First-principles data

Ba3NiO4 [R3c], (0001) surface by DFT (r2SCAN) (remark: may be polar) → surface formation energy 0.74 J m-2
Na5Mn3Sb2O10 [P1] by r2SCAN+U, with PBEsol+U's ε∞ → highest phonon frequency at Γ with the non-analytical term correction 620 1/cm, static birefringence 1.859
SrZnBi2 [I4/mmm], (118) surface by r2SCAN+rVV10 → surface formation energy 0.65 J m-2
Sr4Ti5Si4O22 [C2/m] by r2SCANh (remark: without LO-TO splitting) → highest phonon wavenumber at q = 0 (without LO–TO splitting) 1122 1/cm
SrAg2Si2(112) slab [I4/mmm] by DFT (r2SCAN) → surface formation energy 0.89 J m-2
MgSc2O4 [Imma] by r2SCAN+rVV10 → orientation-averaged dn/dp 0.18 10⁻³ per GPa, maximum stress-optic coefficient 4.90 per TPa, max. AOFM for longitudinal acoustic waves 0.10 10⁻¹⁵ s³/kg, largest Brillouin scattering figure of merit n⁷p²/ρv 10.2 10⁻⁹ m² s/kg
BiGeTe3 [P-31m] by r2SCAN+D4 → κ_L along a at 300 K (BTE, r2SCAN) 2.69 W m⁻¹ K⁻¹, lattice thermal conductivity along the b axis at 300 K (BTE, r2SCAN) 2.69 W m⁻¹ K⁻¹, κ_ph ∥ c (300 K, BTE, r2SCAN) 0.72 W m⁻¹ K⁻¹, relative weight of four-phonon processes in the scattering of heat-conducting phonons at 300 K (r2SCAN Boltzmann transport) 7.9 %, r2SCAN BTE mean free path Λ_50 at 50% thermal conductivity accumulation at 300 K 48.2 nm, κ_L (avg., isotopically pure, 300 K, r2SCAN-BTE) 2.05 W m⁻¹ K⁻¹
In3AlN4 [Pmn21] by a fit to the RPA's screening (on r2SCAN's bands) → range-separation parameter μ 1.33 Å⁻¹
Ag5In2Cl12 [C2/m] by DFT (r2SCAN) → modulus of elasticity in shear 6 GPa, Young's modulus E 18 GPa
KSrNb2O6 [P4/mmm] by DFT (r2SCAN) → energy relative to competing phases -19 meV atom⁻¹, DOS at the Fermi level 0.19 per eV per atom
PrIr3B2 [P6/mmm] by DFT (r2SCAN) → average volume per atom 13.8 A^3/atom [experimental value: volume = 13.60 Å³/atom (diffraction)]
monazite-type strontium selenate(001) slab by r2SCAN+rVV10 → surface formation energy 0.55 J m-2
PaN [Fm-3m] by the bands' velocities (r2SCAN, with PBEsol's spin-orbit correction) → plasma energy ħω_p (r2SCAN) 4.22 eV
Nb4SiSb2 [I4/mcm] by r2SCAN+rVV10 → modulus of elasticity in shear 84 GPa, Young's modulus E 209 GPa
NaSc3Se4 [P63/mmc], (0001) surface by DFT (r2SCAN) → workfunction 1.47 eV
CdInPSe [R3m] by DFT (r2SCAN) → κ_L along a at 300 K (BTE, r2SCAN) 11.08 W m⁻¹ K⁻¹, lattice thermal conductivity along the b axis at 300 K (BTE, r2SCAN) 11.08 W m⁻¹ K⁻¹, κ_ph ∥ c (300 K, BTE, r2SCAN) 9.82 W m⁻¹ K⁻¹, r2SCAN BTE mean free path Λ_50 at 50% thermal conductivity accumulation at 300 K 167.9 nm, κ_L (avg., isotopically pure, 300 K, r2SCAN-BTE) 10.84 W m⁻¹ K⁻¹, relative weight of four-phonon processes in the scattering of heat-conducting phonons at 300 K (r2SCAN Boltzmann transport) 19.4 %
Mg3Te2S [Cc] by hybrid DFT (HSE06) → computed direct band gap 3.21 eV
SrIrGe3 [I4mm] by Meep, on r2SCAN → contrast for dense lines and spaces on the mask 93.0 %, mask-induced best-focus difference between two pitches 9.5 nm
NbVC [P3m1] by DFT (r2SCAN) → formation energy -0.51 eV/atom
ScRhTe [F-43m] by DFT (r2SCAN) → κ_L along a at 300 K (BTE, r2SCAN) 13.13 W m⁻¹ K⁻¹, lattice thermal conductivity along the b axis at 300 K (BTE, r2SCAN) 13.13 W m⁻¹ K⁻¹, κ_ph ∥ c (300 K, BTE, r2SCAN) 13.13 W m⁻¹ K⁻¹, r2SCAN BTE mean free path Λ_50 at 50% thermal conductivity accumulation at 300 K 47.2 nm, κ_L (avg., isotopically pure, 300 K, r2SCAN-BTE) 13.38 W m⁻¹ K⁻¹, relative weight of four-phonon processes in the scattering of heat-conducting phonons at 300 K (r2SCAN Boltzmann transport) 5.0 %
CdHfO3 [Pnma] by DFT (r2SCAN) → total magnetic moment per atom 0.00 μB per atom
La3ScO6 [Ia-3] by DFT (r2SCAN) → crystallographic density D_x 5.57 g/cm^3, energy relative to competing phases 119 meV atom⁻¹, E_coh per atom 6.93 eV/atom
FeSi-type ZrSb by DFT (r2SCAN) → modulus of elasticity in shear 61 GPa, Young's modulus E 155 GPa
TiGe2O6 [P42/mnm] by DFT (r2SCAN) → electronic contribution to the dielectric constant from r2SCAN 4.94
Mg3ZnO4 [Cm] by hybrid DFT (HSE06) → computed direct band gap 4.32 eV
La2ReO5 [I4/m] by hybrid DFT (HSE06) → formation energy -2.89 eV/atom
Mg2Ni3O8 [C2/m] by AMSET without the carriers' screening of phonons (r2SCAN's bands fitted to HSE06's, with spin-orbit coupling) → electron mobility at n = 10¹⁹ cm⁻³ and 600 K (AMSET) 4 cm²/(V s)
Ca2AuTaO6 [P21/m] by G0W0 with the Bethe-Salpeter equation (from r2SCAN) → energy of the lowest-lying direct excitonic state at the G₀W₀+BSE level 2.20 eV, computed binding energy of the exciton associated with the optical gap 1.02 eV
Sc2SnSb [R-3m] by DFT (r2SCAN) → total magnetic moment per atom 0.00 μB per atom
SrAu3In3(121) slab [Pmmn] by DFT (r2SCAN) → workfunction 3.88 eV
Nb3C2 [P-3m1] by r2SCAN+rVV10, from the Fermi surface → direction-averaged plasma frequency 4.28 eV
CsTlHg2S4(031) slab [I222] by DFT (r2SCAN) → surface formation energy 0.20 J m-2